Calculated properties

Q: What does r²SCAN give for a (100)-oriented surface of orthorhombic MgHf2In3 (Cmmm) (slab thickness = 4.2 Å)?
A: The D(E) averaged from about 0.2 eV below to about 0.2 eV above E_F is 0.904 states/eV per atom.

Q: What does BEEF-vdW give for a (100)-oriented surface of tetragonal Ti4Nb4Zn (I4/mmm) (slab thickness = 18.7 Å)?
A: The D(E) averaged from about 0.2 eV below to about 0.2 eV above E_F is 1.307 states/eV per atom.

Task: estimate the HSE result for an Al_i^0 center in tetragonal Sc2AgAl2 (P4/mbm) (vs. pure elements, 30 atoms/cell) (remark: doubtful: it includes the strain energy of another functional's geometry).
Answer: E_f -0.27 eV

Task: estimate the HSE result for a (110)-oriented surface of tetragonal Ta3As (I-4) (slab thickness = 14.5 Å).
Answer: D(E) averaged from about 0.2 eV below to about 0.2 eV above E_F 0.485 states/eV per atom

Q: What does SevenNet-0 (machine-learned potential) give for tetragonal Ti2Ag3 (P4/nmm) (remark: without LO-TO splitting)?
A: The highest Γ-point phonon frequency is 223 cm⁻¹.

Q: What does GGA-PBEsol give for a (110)-oriented surface of cubic VCrIrSi (F-43m) (slab thickness = 6.2 Å) (remark: doubtful)?
A: The mean NN distance is 2.467 Å, the slab thickness d between the centres of the outermost atoms is 4.363 Å and the minimum interatomic distance is 2.436 Å.

Task: estimate the PET-OMat-S (machine-learned potential) result for a (001)-oriented surface of tetragonal TiMnSb (P4/nmm) (slab thickness = 12.1 Å).
Answer: surface formation energy 0.38 J/m^2

Q: What does EV93 give for the (010) surface of V3Mo (Cmcm) (4.2 Å film)?
A: The work function Φ is 4.01 eV.

Task: estimate the HSE result for an O_i^0 center in rhombohedral MgZr2N (R3m) (vs. pure elements, 28 atoms/cell) (remark: doubtful: it includes the strain energy of another functional's geometry).
Answer: E_f -4.45 eV

Q: What does optPBE-vdW give for the (110) surface of MgHf4Zn5 (P4/mmm) (9.1 Å film)?
A: The D(E) averaged from about 0.2 eV below to about 0.2 eV above E_F is 0.813 states/eV per atom.

Task: estimate the SevenNet-l3i5 (machine-learned potential) result for Co6Mg3Al2Si (Immm).
Answer: bulk modulus K 150 GPa

Q: What does LDA give for an I_Br center in monoclinic WCl3Br (C2/m) (substitution level 1/6) (remark: doubtful: it includes the strain energy of another functional's geometry)?
A: The substitution energy is 0.51 eV.

Task: estimate the MACE-MPA-0 (machine-learned potential) result for an As_Ga^0 center (site 3 of 3) in rhombohedral Ga3Al4P2As5 (R3m) (vs. pure elements, 56 atoms/cell).
Answer: E_f 1.58 eV

Task: estimate the GGA-PBEsol result for a (11-20)-oriented surface of rhombohedral V2CS (R-3m) (slab thickness = 7.6 Å).
Answer: surface formation energy 2.35 J/m^2

Experimentally, AgTaO3 (R3c) has a volume of 12.10 Å³/atom (diffraction).
Task: estimate the r²SCAN result for tetragonal AgTaO3.
Answer: mean atomic volume 12.2 Å^3/atom

Task: estimate the v2-sregTM result for a (10-10)-oriented surface of trigonal Co2AlSi2 (P-3m1) (slab thickness = 6.7 Å).
Answer: work function Φ 4.82 eV